Simulation summary

RuO2 (P42/mnm), gap: HSE06
functional: PBEsol, with independent particles
thickness needed to block 193 nm light to OD 3: 87 nm
n_film(193 nm): 2.25
film extinction coefficient at 193 nm: 1.20

MgHgTe2 (I-42d), temperature: 300, mass of: Hg, mass: 24.3
functional: Boltzmann equation in r²SCAN+rVV10, with Hg's mass set to 24.3
share of κ_lat due to interband phonon tunnelling at 300 K (r2SCAN, Boltzmann equation, mass substitution on one element): 7.54 %
four-phonon scattering fraction for heat-carrying modes at 300 K from the Boltzmann transport equation with r2SCAN and an altered atomic mass for one element: 34.9 %
κ-weighted median phonon MFP at 300 K with mass substitution on one element (Boltzmann transport, r2SCAN meta-GGA): 42.9 nm
κph,a (300 K, r2SCAN BTE, modified mass for one atomic species): 1.93 W m⁻¹ K⁻¹
b-direction κph at 300 K from the Peierls–Boltzmann equation at the r²SCAN level, with one element assigned a different atomic mass: 1.93 W m⁻¹ K⁻¹
r²SCAN Boltzmann transport lattice thermal conductivity κ_lat along c at 300 K with an artificial mass for one element: 1.73 W m⁻¹ K⁻¹

GdAg4Cd (F-43m)
functional: r²SCAN
shear modulus: 36 GPa
Young's modulus E: 95 GPa

monazite-type bismuth(III) phosphate
functional: BSE on r²SCAN
X-ray linear dichroism (XLD) at the oxygen K edge: 2.80 Mb
E_CBM − E_peak for the first O K-edge XANES peak (BSE): 0.3 eV

potassium lanthanum tungstate (C2/m)
functional: r²SCAN
theoretical EP at the smallest direct gap: 0.04 eV

LiFeGe2O6 (C2/c)
functional: r²SCAN+U
largest atomic magnetic moment: 3.94 Bohr magnetons
μ0M: 0.00 T
ferromagnetic stabilization energy relative to the lowest competing magnetic order: -12 meV per magnetic atom
experiment: LiFeGe2O6 (P21/c): ordered moment 4.48 μB (for Fe, at 1.5 K, by neutron diffraction)

Cu2CdSiSeS3 (Pmn2_1)
functional: r²SCAN
calculated density: 4.63 g/cm³
formation energy ΔEcp relative to the most competing phases: 17 meV per atom
cohesive energy per atom: 3.71 eV/atom

(11-20)-oriented Ag3Zn2SbO6 surface (R-3c)
functional: r²SCAN
E_surf: 0.9 J m-2